As measured, unstrained ZrO2 (P21/c) has a band gap of 5.5 eV. We ran HSE06@PBE on rutile-type ZrO2 (space group P42/mnm) (+1% biaxial strain in the (001) plane) and found that its calculated band gap is 5.57 eV.

When cubic ordered Sr0.5Ca0.5F2 (space group Fd-3m, cubic) is calculated with PBEsol, the density is 3.848 g/cm³, the mean distance to the nearest neighbour is 2.391 Å and the lattice constant a is 11.20 Å.

When BaSb2 (space group P6/mmm) is calculated with PBE+D3, the elastic constant C13 is 12.20 GPa, the elastic constant C33 is 40.37 GPa, the elastic constant C44 is 10.13 GPa, the Poisson's ratio (Hill average) is 0.361, the longitudinal speed of sound in a polycrystal is 2.821 km/s and the transverse speed of sound in a polycrystal is 1.316 km/s.

When orthorhombic Al2Co2Hf (space group Pbcm, orthorhombic) is calculated with PBE, the volume is 14.2 Å³/atom.